- SrMgPd2Cd (I-4m2): TM heat of formation -0.41 eV atom⁻¹
- Li2CdSTe (P3m1), +4.5% biaxial strain in the (0001) plane, other dimensions held: WC CBM effective mass 0.14 m₀
- Cu2CoGeTe4 (I-42m): PET-OMat-S (machine-learned potential) (remark: not the ground state) elastic tensor component C44 18.19 GPa, Hill-averaged Poisson ratio 0.335, polycrystalline longitudinal sound velocity 3.050 km s⁻¹, aggregate shear-wave velocity VS 1.520 km s⁻¹, Debye temperature from elastic constants 169.9 K
- L12 Fe3Pt (Pm-3m), +3% uniaxial strain along [110]: r2SCAN (remark: doubtful: the cells may differ in a second way, such as a distortion that only some of them made, so their differences needn't come from the stated change) electronic density of states near the Fermi level (within about 0.2 eV) 0.624 states/eV per atom
- Na5CuN2 (I4/mmm): PBEsol electronic density of states near the Fermi level (within about 0.2 eV) 0.427 states/eV per atom
- C10H24Cu2N4O8 (P-1), at 4 GPa: LDA (remark: not the ground state; doubtful: the gap is so narrow that the bands may be inverted) hole conductivity effective mass (directional harmonic mean) 2.680 m₀
- PdNi3B2 (Fmm2), -2% uniaxial strain along [100]: r2SCAN longest Ni bond length in the first coordination shell 2.221 Å, average lateral strain 0.609 %
- InSbS2 (C2/m): PBEsol (remark: doubtful: the gap is so narrow that the bands may be inverted) CBM effective mass 0.14 m₀
- GdCoC2 (Cc): r2SCAN net magnetic moment μ 1.76 μB/atom
- UCu2Si2 (P4/nmm): mBEEF net magnetic moment μ 0.48 μB/atom [experiment: UCu2Si2 (I4/mmm): saturation moment per atom 0.31 μB (single crystal, 4.2 K, magnetisation)]
- Ti5Fe4Ni (P4/mmm): r2SCAN electronic density of states near the Fermi level (within about 0.2 eV) 0.669 states/eV per atom, Hill shear modulus 90.50 GPa, aggregate Young's modulus Y (VRH) 235.8 GPa, elastic tensor component C11 360.0 GPa, elastic tensor component C12 106.0 GPa, elastic tensor component C13 140.2 GPa
- CeAl (Cmcm): optB88-vdW+SOC electronic density of states near the Fermi level (within about 0.2 eV) 2.313 states/eV per atom
- ordered W0.6Mo0.4N (Cm), +1% biaxial strain in the (001) plane: r2SCAN calculated electronic band gap 0.00 eV
- GeHfO4 (Amm2): PBEsol (remark: doubtful) mean nearest-neighbour distance 1.787 Å, b 5.988 Å
- monoclinic yttria: PBEsol CBM effective mass 1.05 m₀
- PbSnZnSe3 (I4mm), at 2 GPa: r2SCAN a-axis length 4.184 Å, c lattice constant 17.19 Å, ρ_calc 6.934 g cm⁻³, mean nearest-neighbour distance 2.597 Å, shortest center-to-vertex distance in the Zn coordination polyhedron 2.442 Å, longest Zn bond length in the first coordination shell 2.483 Å
- CrTiH5 (Immm): PBEsol frequency of the lowest Γ-point optical mode (negative values denote imaginary frequencies) -831.6 cm-1
- LaRu2FeO6 (R3): OFR2 (remark: doubtful) volume per atom 11.4 Å^3/atom
- CaCdCu4O6 (Pmm2), +1% biaxial strain in the (001) plane: revTPSS electronic density of states near the Fermi level (within about 0.4 eV) 0.296 states/eV per atom
- RbAuF4 (P4/mmm): r2SCAN electronic density of states near the Fermi level (within about 0.2 eV) 0.155 states/eV per atom
- Nb10Si6C (P-31m): PBEsol heat of formation -0.77 eV atom⁻¹
- vanadium monoselenide (VSe) (P63/mmc): PBEsol (remark: not the ground state) net magnetic moment μ 1.01 μB/atom
- B2 RhMn: PBEsol electronic density of states near the Fermi level (within about 0.2 eV) 0.758 states/eV per atom, average Fermi velocity 4.187 10⁵ m/s, electron spin polarization in an energy window around EF 76.06 %, Hill shear modulus 94.89 GPa, aggregate Young's modulus Y (VRH) 246.8 GPa, elastic tensor component C11 290.4 GPa
- Mo3VSe3Te5 (P3m1), at 6 GPa: r2SCAN+rVV10 calculated electronic band gap 0.00 eV
- NbCo2NiSi5 (P3m1): MACE-MPA-0 (machine-learned potential) frequency of the lowest Γ-point optical mode (negative values denote imaginary frequencies) 77.11 cm-1
- HfFe4Al8 (I4/mmm), at 10 GPa: r2SCAN (remark: doubtful) volume per atom 13.1 Å^3/atom
- zinc(II) selenide (ZnSe) (P63/mmc): HSE06 (remark: doubtful: it includes the strain energy of another functional's geometry) heat of formation -0.53 eV atom⁻¹ [experiment: ZnSe (F-43m): formation enthalpy -163 kJ/mol (298 K)]
- YCuGa (C2/m): HSE06 (remark: without LO-TO splitting) highest Γ-point phonon frequency 220 cm-1
- MoCu (R-3m): r2SCAN electronic density of states near the Fermi level (within about 0.2 eV) 0.692 states/eV per atom, average Fermi velocity 6.100 10⁵ m/s, relative energy vs. the Pmma polymorph 124.5 meV/atom
- Hf2CrSi2 (C2/m), no spin: MS1 (remark: doubtful: it includes the strain energy of another functional's geometry) energy difference ΔE relative to the ferromagnetically initialised solution 159.7 meV per Cr atom
- ScAl3N4 (R3m): HSE06 volume per atom 11.4 Å^3/atom
- HfNi6Ge6 (P6/mmm), -1.5% biaxial strain in the (0001) plane: PBEsol electronic density of states near the Fermi level (within about 0.4 eV) 0.590 states/eV per atom, energy relative to the unstrained structure 6.547 meV/atom, mean biaxial stress (tension positive) -5.179 GPa